DFT results

Measurements on UPTe (I4/mmm) find a volume of 23.85 Å³/atom (diffraction). Within LDA, UPTe in I4/mmm is found to have a volume per atom of 21.7 Å³/atom.
Within PBEsol, BaSrInSbO₆ in F4̄3m, cubic is found to have a volume per atom of 13.8 Å³/atom.
Within ωB97X, CaAgSb in Pnma, orthorhombic is found to have a strong-absorption edge at α = 10 × 10⁴ cm⁻¹ of 5.266 eV, a reflectance at 589 nm of 20.50 %, a n at 589 nm of 2.655, an optical constant k at λ = 589 nm of 0.000, a n at 193 nm of 4.303 and an optical constant k at λ = 193 nm of 1.810.
Ti₂Ag in I4/mmm, tetragonal (+0.75% uniaxial strain parallel to [100]) was studied in HSE06, where its theoretical band gap Eg equals 0.00 eV.
Within rev-vdW-DF2, K2AsGeH in P21/m is found to have an enthalpy of formation of -0.34 eV atom⁻¹.
Ni₃AuSn₂ in P6/mmm, hexagonal was studied in r2SCAN, where its volume per atom equals 16.7 Å³/atom.
HfZn₃AlGa₂ in C2/m, monoclinic (ordered, space group C2/m, 33% unlike pairs) was studied in PET-MAD-S 1.6 (machine-learned potential), where its volume per atom equals 17.8 Å³/atom.
Within PBEsol, C₄H₁₀ in P2₁/c, monoclinic (under 4 GPa pressure) is found to have a theoretical direct gap Eg,dir of 7.360 eV.
BAl3N2P2 in P3m1 was studied in HSE06, where its theoretical band gap Eg equals 0.00 eV.
Ba₂InO₃Br in P4/nmm, tetragonal was studied in DD-RSH-CAM, where its theoretical band gap Eg equals 4.24 eV.
Within TM, SrPtAu₄ in P6̄m2, hexagonal (constrained to the SrPtCu₄ lattice) is found to have an electronic density of states near the Fermi level (within about 0.2 eV) of 0.184 states/eV per atom.
Mo₃Ru₂Cu₃ in R32, rhombohedral was studied in HISS (remark: without LO-TO splitting), where its highest phonon wavenumber at q = 0 (without LO–TO splitting) equals 310 cm^-1.
Within PBE+U, CdZnCr₃O₈ in P6₃mc, hexagonal is found to have an a of 5.963 Å and a unit-cell edge length c of 9.861 Å.
Within PBEsol, Ti₃Pt₄ in I4/mmm, tetragonal is found to have an enthalpy of formation of -0.82 eV atom⁻¹.
Within mBEEF, CaLa₂Zn₆ in P6/mmm, hexagonal (-0.75% uniaxial strain parallel to [0001]) is found to have an electronic density of states near the Fermi level (within about 0.2 eV) of 0.711 states/eV per atom.
Li2Ga2Se3Te in C2 was studied in PBEsol, where its min. optical phonon freq. at Γ (imag. as negative) equals 59.03 cm^-1, its ⟨ε∞⟩ equals 6.487 and its directionally averaged long-wavelength refractive index equals 2.547.
Ba₂ZnSn in Imm2, orthorhombic was studied in LDA (remark: doubtful: it includes the strain energy of another functional's geometry), where its enthalpy of formation equals -0.43 eV atom⁻¹.
V3Co7 in C2/m (-1% biaxial strain in the (100) plane) was studied in PET-OMAD-S (machine-learned potential), where its strain energy equals 3.197 meV per atom and its mean in-plane stress (negative in compression) equals -4.878 GPa.
TaWRhNi₅ in Amm2, orthorhombic was studied in MACE-MPA-0 (machine-learned potential), where its compression modulus equals 227 GPa.
Within SevenNet-0 (machine-learned potential), Mo₄AuGeC₂ in P6̄m2, hexagonal is found to have a volume per atom of 13.7 Å³/atom.
Within r2SCAN+D3(BJ), Hf₂PtS₆ in R3̄, rhombohedral (constrained to the Hf₂PtSe₆ lattice) is found to have a modulus of rigidity (Hill average) of 13.36 GPa, a Young's modulus (Voigt–Reuss–Hill average) of 30.87 GPa, an elastic stiffness c11 of 93.48 GPa, an elastic stiffness c12 of 21.31 GPa and an elastic stiffness c13 of -1.27 GPa.
Within evGW0@PBEsol, AsCl3 in R-3 (at 8 GPa) is found to have a theoretical direct gap Eg,dir of 4.872 eV.
Within r2SCAN, Sr2CdH6 in P-3m1 (remark: without LO-TO splitting) is found to have a highest phonon wavenumber at q = 0 (without LO–TO splitting) of 1300 cm^-1.
Within r2SCAN, B₂PAs in I4̄2d, tetragonal (+0.8% uniaxial strain parallel to [001]) is found to have a volume per atom of 12.7 Å³/atom.
Sn2Cd2Se3Te in C2/m (at 0.5 GPa) was studied in PBEsol, where its volume per atom equals 25.3 Å³/atom.
Sr2RuMnO6 in I4/m was studied in mBEEF (remark: not the ground state), where its maximum local spin moment equals 2.706 Bohr magnetons.
Ag₂CdSiS₂Se₂ in C2, monoclinic ((001) in-plane biaxial strain of -0.8%) was studied in HSE06, where its strong-absorption edge at α = 10 × 10⁴ cm⁻¹ equals 3.398 eV, its reflectance at 589 nm equals 19.52 %, its n at 589 nm equals 2.577, its optical constant k at λ = 589 nm equals 0.111, its n at 193 nm equals 2.243 and its optical constant k at λ = 193 nm equals 1.459.
Within GLLB-SC, CdSiCl6 in R-3 is found to have a harmonic average of the effective mass of holes over crystal directions of 1.885 mₑ.
Within RPA@PBEsol, MnGe in P6/mmm, hexagonal (FM spin arrangement) (remark: doubtful: it includes the strain energy of another functional's geometry) is found to have an enthalpy of formation of -0.15 eV atom⁻¹.
Within GW (G0W0@HSE06), TiSiO₄ in Cmmm, orthorhombic (constrained to the GeSiO₄ lattice) is found to have a theoretical band gap Eg of 3.43 eV.
Within LDA, In5Al3P4Sb4 in R3m is found to have a volume per atom of 27.2 Å³/atom.
Within r2SCAN+SOC, MgZn3Po4 in P-43m is found to have an enthalpy of formation of -0.30 eV atom⁻¹.